TlC6OF5 (P-1): theory against experiment

Volume. In the lab it is 13.41 Å³/atom (213 K, diffraction). Calculations give 12.74 Å³/atom with r2SCAN+rVV10.